Computed values

barium manganese molybdenum oxide Ba2MnMoO6 in Fm-3m, +4.5% biaxial strain in the (001) plane, other dimensions held / DFT (PBEsol) / calculated electronic band gap 0.00 eV
Bi3SbTe6, two-dimensional crystal / rSCAN / ionisation energy 5.42 eV
Y2HfGeO7 in Cm / MACE-MPA-0 (machine-learned potential) / E_form -3.21 eV per atom
Mg6CdZnS8 in Cmmm / MACE-MPA-0 (machine-learned potential) / atomic volume 18.0 Å^3/atom
vanadium cobalt silicide VCoSi in Pnma, -0.5% biaxial strain in the (001) plane / DFT (PBE) / atomic volume 12.0 Å^3/atom; vs experimental value: unstrained VCoSi (Pnma): volume 12.23 Å³/atom (293 K, diffraction)
barium calcium tin hydride Ba2CaSnH8 in P4mm / PBE+D3 (remark: doubtful: it includes the strain energy of another functional's geometry) / E_form -0.33 eV per atom
strontium lead tin oxide SrPbSn2O6 in P4/mmm / DFT (PBE) (remark: without LO-TO splitting) / highest-frequency Γ mode without LO–TO splitting 709 cm-1
YNbO4 in P-1 / DFT (PBE) / effective mass of electrons 1.67 m_e
vanadium selenide VSe in Fm-3m / r2SCAN meta-GGA (remark: not the ground state) / atomic volume 19.5 Å^3/atom; vs experimental value: VSe (P63/mmc): volume 16.59 Å³/atom (diffraction)
manganese oxide MnO2 in P42nm, +1% uniaxial strain along [110], other dimensions held / DFT (PBE) (remark: doubtful) / orientationally averaged effective hole mass (harmonic average) 2.143 m_e
LaYTaNbO8 in P2, -0.75% biaxial strain in the (001) plane / CHGNet 0.3.0+D3(BJ) (machine-learned potential) / strain energy per atom 0.712 meV per atom / direction-averaged in-plane stress σ_ip (positive for tension) -1.179 GPa
HgCdSeTe in Pmm2, -3% biaxial strain in the (010) plane / Stillinger-Weber (force field) / atomic volume 29.7 Å^3/atom
AuCuSn2 in P-3m1, -0.8% biaxial strain in the (10-10) plane / DFT (PBEsol) / electronic DOS in a window of about ±0.2 eV centered on the Fermi energy 0.317 states/eV per atom / Fermi velocity averaged over the Fermi surface 11.60 10⁵ m/s / strain energy per atom 0.665 meV per atom / direction-averaged in-plane stress σ_ip (positive for tension) -0.696 GPa
Ca2NH in P-3m1, on the lattice of Ca2NF / SevenNet-0+D3(BJ) (machine-learned potential) / isotropic shear modulus μ (Hill approximation) 31.10 GPa / VRH Young's modulus 78.41 GPa / second-order elastic constant C11 120.6 GPa / second-order elastic constant C12 41.24 GPa / second-order elastic constant C13 17.00 GPa / second-order elastic constant C33 104.8 GPa
ScAlN2 in P4/mmm, at 6 GPa / PBE0 / calculated E_g^dir 2.512 eV
wurtzite ZnO, +1.5% biaxial strain in the (0001) plane, other dimensions held / PW91 / strain energy per atom 5.135 meV per atom / direction-averaged in-plane stress σ_ip (positive for tension) 4.469 GPa
Rb2FBr in P4/mbm / r2SCAN+D3(BJ)-ATM / relative permittivity ε_r (electronic contribution, averaged over directions) 2.291
Al4N3P in Amm2 / DFT (PBEsol) / E_form -0.98 eV per atom
TaTi2VO8 in Cm / LDA+U / largest local magnetic moment (spin contribution) 1.788 μB
MoRe3S4Te4 in R3m / r2SCAN+SOC (remark: doubtful: it includes the strain energy of another functional's geometry) / E_form -0.50 eV per atom
indium lithium oxide InLiO in P4/mmm, +1.5% biaxial strain in the (001) plane / DFT-LDA (remark: without LO-TO splitting) / highest-frequency Γ mode without LO–TO splitting 380 cm-1
gold bismuth niobium oxide AuBiNb2O6 in Pmm2, -4.5% biaxial strain in the (100) plane / PET-MAD-S 1.6 (machine-learned potential) / strain energy per atom 25.58 meV per atom / direction-averaged in-plane stress σ_ip (positive for tension) -7.204 GPa
ytterbium manganese antimonide YbMn2Sb2 in P-3m1, -1% biaxial strain in the (0001) plane / DFT (PBE) (remark: doubtful: the average over energy may be far from the value at the Fermi level itself, and can even change the other way) / electronic DOS in a window of about ±0.2 eV centered on the Fermi energy 0.884 states/eV per atom
half-Heusler MnPdSb, no spin / DFT (PBE) / calculated electronic band gap 0.00 eV